DFT results

[GGA-PBEsol] Fe₃PtNi₂ (Cmmm, no. 65): lattice constant a = 3.605 Å, lattice constant b = 10.70 Å, lattice constant c = 3.633 Å, density = 11.37 g/cm³, mean distance to the nearest neighbour = 2.496 Å, shortest distance from Fe to its first shell of neighbours = 2.457 Å
[r²SCAN] antiperovskite Ba3SnO (Pm-3m), at 2 GPa: lattice constant a = 5.386 Å, density = 5.810 g/cm³, mean distance to the nearest neighbour = 2.916 Å, shortest distance from Sn to its first shell of neighbours = 3.808 Å, longest distance from Sn to its first shell of neighbours = 3.808 Å, change in volume = -4.357 %; vs measured: Ba3SnO (antiperovskite, Pm-3m) at ambient pressure: a = 5.448 Å
[r2SCAN+rVV10] Ta₄ReTe₁₀ (Cm, no. 8), biaxial ε∥ = -2%, (001) plane: lattice constant a = 19.84 Å, lattice constant b = 3.581 Å, lattice constant c = 11.17 Å, density = 9.205 g/cm³, mean distance to the nearest neighbour = 2.745 Å, shortest distance from Re to its first shell of neighbours = 2.698 Å
[r2SCAN+D3(BJ)] HfZrTiTe₆ (Cm, no. 8), uniaxial strain ∥ [010]: -1%: lattice constant a = 15.09 Å, lattice constant b = 3.868 Å, lattice constant c = 9.520 Å, density = 6.800 g/cm³, mean distance to the nearest neighbour = 2.826 Å, shortest distance from Zr to its first shell of neighbours = 2.870 Å
[r²SCAN] In₂Zr₂Se₃S₃ (Pm, no. 6), biaxial ε∥ = +2%, (001) plane: lattice constant a = 6.761 Å, lattice constant b = 6.548 Å, lattice constant c = 6.678 Å, density = 4.847 g/cm³, mean distance to the nearest neighbour = 2.673 Å, shortest distance from Se to its first shell of neighbours = 2.768 Å
[r²SCAN] BaBiF₆ (R-3m, no. 166), P = 8 GPa: lattice constant a = 7.352 Å, lattice constant c = 7.484 Å, density = 6.546 g/cm³, mean distance to the nearest neighbour = 2.184 Å
[r²SCAN] L12 FePt₃, uniaxial strain ∥ [111]: +0.8% (remark: not the ground state): lattice constant a = 3.895 Å, density = 18.02 g/cm³, mean distance to the nearest neighbour = 2.745 Å, shortest distance from Pt to its first shell of neighbours = 2.745 Å, longest distance from Pt to its first shell of neighbours = 2.763 Å, mean transverse strain = -0.235 %; vs measured: unstrained FePt3 (Pm-3m): a = 3.866 Å (X-ray powder diffraction); unstrained FePt3 (isoferroplatinum, Pm-3m): density 18.41 g/cm³ (calculated from X-ray cell)
[HSE] wurtzite-stannite Cu₂ZnSnS₄, biaxial ε∥ = -1.2%, (010) plane: lattice constant a = 7.559 Å, lattice constant b = 6.736 Å, lattice constant c = 6.254 Å, density = 4.583 g/cm³, mean distance to the nearest neighbour = 2.326 Å, shortest distance from Cu to its first shell of neighbours = 2.306 Å; vs measured: unstrained Cu2ZnSnS4 (I-4): density 4.404 g/cm³ (single crystal)